PBE run on MoVC (Cm), at a (112̄0) biaxial strain of +1% finished: density of states within about 0.4 eV of the Fermi level = 0.518 states/eV per atom
AM05 run on NiSi, (010) surface slab, thickness ~10 Å, Co replacing the outermost Ni atoms finished: net magnetic moment = 0.01 μB per atom
optB86b-vdW run on AlZr₃ (P6₃/mmc), (0001)-oriented surface, 7.5 Å thick film finished: density of states within about 0.2 eV of the Fermi level = 1.806 states/eV per atom
PBE+D3(BJ) run on 2H-WSSe finished: lattice constant a = 3.216 Å, lattice constant c = 12.44 Å
PET-OMAD-S (machine-learned potential) run on ordered SnAs₀.₇₅P₀.₂₅ (Pm3̄m) finished: volume = 22.7 Å³ per atom
PBEsol run on Ni₂Co, (0001) surface slab, film thickness ~12 Å, {111}-oriented with respect to the parent cubic axes, Ru in place of the outermost Ni finished: calculated band gap = 0.00 eV
PBEsol run on Ti₃SrBa₂O₉ (Amm2) finished: lattice constant a = 3.935 Å, lattice constant b = 5.607 Å, lattice constant c = 16.84 Å
revPBE run on AgAl₃ (Pm3̄m), (111)-oriented surface, 9.3 Å thick film finished: density of states within about 0.2 eV of the Fermi level = 0.365 states/eV per atom
r2SCAN run on MoW₂Ta₂ (Cm), (010)-oriented surface, 9.0 Å thick film finished: mean distance to the nearest neighbour = 2.691 Å, distance between the film's outermost nuclei = 6.841 Å, shortest distance between two atoms = 2.650 Å
SevenNet-l3i5 (machine-learned potential) run on Cu₅Pt (P3̄m1) finished: formation energy = -0.02 eV per atom
HSE06 run on LaNdO3 (P3m1) finished: largest spin moment on one atom = 2.810 μB
PBEsol run on ScBN₂ (Pmc2₁) finished: formation energy = -1.15 eV per atom
rev-vdW-DF2 run on Ge₂Sc₂Se₅ (P3̄m1), isolated sheet, 1L finished: electron affinity = 5.09 eV
MACE-MPA-0 (machine-learned potential) run on SrAg2 (Imma), neutral Ag vacancy, 24-atom cell, Ag-rich finished: formation energy = 0.73 eV
PBEsol run on Ti₂GeO₆ (C2) (remark: doubtful) finished: volume = 17.1 Å³ per atom
r2SCAN+rVV10 run on ordered SnS₀.₅Se₀.₅ (Amm2), isolated sheet, 1L finished: mean electron effective mass = 0.14 electron masses
HSE06 run on SnSi₂ (P3̄m1), (112̄0)-oriented surface, d_slab = 8.3 Å, hydrogen termination finished: calculated smallest direct gap = 1.859 eV
PBE run on baddeleyite-type TiO2 (P21/c), (001) surface, 7.5 Å film finished: electron affinity = 4.80 eV [experiment: TiO2 (rutile, P42/mnm): electron affinity = 4 eV]
PBEsol run on Al₃Ga₂InP₆ (Cm) (remark: doubtful: it includes the strain energy of another functional's geometry) finished: energy of mixing from GaAlP2 and InAlP2 in the R3m structure = -1.963 meV/atom
HSE06@PBE run on ordered CdS₀.₅Se₀.₅ (Cm), v_S⁰ (site 1 of 3), 36-atom host supercell finished: calculated widest gap near the Fermi level = 2.034 eV, calculated gap between filled and empty levels = 2.034 eV
LAK run on zincblende BP, v_B⁰, 32-atom host supercell finished: calculated widest gap near the Fermi level = 1.009 eV, calculated gap between filled and empty levels = 0.000 eV [experiment: undoped BP (F-43m): band gap = 2.0 eV (300 K)]
r2SCAN run on TiNi2In (Fm-3m), Hf substituting for Ti, 25% Hf finished: density of states within about 0.4 eV of the Fermi level = 0.716 states/eV per atom
EAM (force field) run on Ag, (110)-oriented surface, 5.7 Å thick film finished: surface energy = 0.76 J/m² [experiment: Ag (Fm-3m): mean surface energy = 1.14 J/m² (crystal-vapour)]
PBEsol run on ordered Ge₀.₁₂₅Si₀.₈₇₅ (R3) finished: lattice constant a = 9.394 Å, lattice constant c = 5.743 Å
HSE06 run on ordered ZnS₀.₅Te₀.₅ (P3m1), (112̄0)-oriented surface, 6.1 Å thick film finished: calculated band gap = 3.04 eV [experiment: bulk ZnS0.5Te0.5 (alloy): band gap = 2.36 eV]
PET-MAD-S 1.6 (machine-learned potential) run on Nb2SSe3 (P-6m2), neutral H interstitial, 36-atom cell, from the pure elements (remark: doubtful: it includes the strain energy of another functional's geometry) finished: formation energy = -0.47 eV
PBE run on ordered AlP₀.₅Sb₀.₅ (R3m), (112̄0)-oriented surface, 4.1 Å thick film finished: mean distance to the nearest neighbour = 2.398 Å, distance between the film's outermost nuclei = 3.018 Å, shortest distance between two atoms = 2.309 Å
TPSS run on ordered BiSbSe₀.₅Te₂.₅ (P1̄), Pb_Bi, 1 of 6 replaced (remark: doubtful: it includes the strain energy of another functional's geometry) finished: substitution energy = 0.18 eV
r2SCAN+rVV10 run on graphite (C) (P6₃/mmc), isolated sheet, thickness of 2 layers finished: cleavage energy = 0.43 J/m²
LDA run on Ni₂CoSi₆ (I4/mmm), (100)-oriented surface, 7.6 Å thick film finished: density of states within about 0.2 eV of the Fermi level = 0.271 states/eV per atom
AM05 run on HfO2 (Pca21) finished: calculated smallest direct gap = 4.503 eV [experiment: HfO2 (monoclinic, P21/c): smallest direct gap = 5.61 eV (powder, 300 K, diffuse reflectance)]
PBE run on Mn4Al11 (P-1) finished: largest spin moment on one atom = 0.777 μB